Crystal & Space group & Case & Theory & Remark & Result & measured \\
\hline
Zn2SeTe & P-4m2 & - & LDA & - & m$_{h}$* (harmonic average over directions) 0.189 mₑ & - \\
ZrVC2 & P4/mmm & - & GGA-PBEsol & - & enthalpy of formation -0.51 eV atom⁻¹ & - \\
rhombohedral NaN$_{3}$ & #166 & at a pressure of 7.5 GPa & GGA-PBEsol & - & m$_{h}$* (harmonic average over directions) 1.801 mₑ & - \\
hexagonal HfB$_{2}$ & - & - & MACE-MPA-0 (machine-learned potential) & - & enthalpy of formation -1.03 eV atom⁻¹ & formation enthalpy = -80 kcal/mol (298 K) \\
Y4AsP3 & Pm-3m & - & GGA-PBEsol & - & calculated band-gap energy 0.00 eV & - \\
trigonal InGaP$_{2}$ & #156 & +3.6% [0001] uniaxial strain, lateral dimensions fixed & GFN1-xTB (tight binding) & - & energy relative to the unstrained structure 13.59 meV atom⁻¹; applied uniaxial stress (σ > 0 for tension) 4.850 GPa & - \\
rhombohedral BaTiO$_{3}$ & - & -3% strain applied along the [0001] axis & LDA & - & calculated band-gap energy 1.90 eV & unstrained BaTiO3 (perovskite, P4mm): band gap = 3.3 eV (approximate) \\
TaTiCo6 & P-6m2 & - & GGA-PBEsol & - & C44 114.1 GPa; Poisson's ratio (Hill) 0.292; v$_{L}$ (polycrystal) 6.279 km s⁻¹; transverse wave speed c$_{T}$ in a polycrystalline solid 3.402 km s⁻¹; θ$_{D}$ from elastic constants 503.6 K & - \\
3C-SiC & #216 & ε$_{biax}$ = -3.6% in the (001) plane & GGA-PBEsol & - & m$_{h}$* (harmonic average over directions) 0.528 mₑ; VRH shear modulus G 191.5 GPa; Hill Young's modulus E$_{H}$ 463.4 GPa; energy relative to the unstrained structure 39.38 meV atom⁻¹; mean in-plane stress (negative in compression) -17.60 GPa & unstrained SiC (3C, F-43m): hole mass = 0.45 m_e, Young's modulus = 410 GPa (polycrystal); unstrained SiC (zinc blende (3C, beta), F-43m): shear modulus = 192 GPa (quoted earlier experiment) \\
orthorhombic HAlO$_{2}$ & #31 & - & PET-OMAD-S (machine-learned potential) & - & volume 7.0 A^3/atom & volume = 7.05 Å³/atom (diffraction) \\
TiNbMoAl5 & P4/mmm & - & r²SCAN & - & DOS within ~0.2 eV of E$_{F}$ 0.499 states/eV per atom & - \\
C15 LaRh$_{2}$ & #227 & lattice fixed to that of LaPt$_{2}$ & r²SCAN & - & v$_{L}$ (polycrystal) 4.006 km s⁻¹; transverse wave speed c$_{T}$ in a polycrystalline solid 1.928 km s⁻¹; θ$_{D}$ from elastic constants 238.0 K & - \\
BN & P-6m2 & started as P-6m2 & GFN1-xTB (tight binding) & - & volume 9.3 A^3/atom & BN (F-43m): volume = 5.91 Å³/atom (diffraction) \\
hexagonal MgZnO$_{2}$ & #187 & - & GGA-PBEsol & - & unit-cell parameter a 3.472 angstrom; unit cell dimension c 4.281 angstrom; mass density 4.522 g/cm3; average nearest-neighbour interatomic distance 2.004 angstrom; min. Zn–1NN distance 2.004 angstrom; maximum first-shell bond length around zinc 2.141 angstrom & - \\
tetragonal RuRh & #123 & - & r²SCAN & doubtful & ΔH$_{mix}$ from the Fm-3m end members Rh and Ru -2.309 meV atom⁻¹ & - \\
cubic HfZr$_{3}$N$_{4}$ & #221 & - & WC & - & DOS within ~0.4 eV of E$_{F}$ 0.321 states/eV per atom & - \\